DFT results

ferroelectric LiTaO3 (R3c) by GW (G0W0@PBEsol) => computed energy gap 5.40 eV [experiment: band gap = 4.8 eV (powder, UV-vis diffuse reflectance)]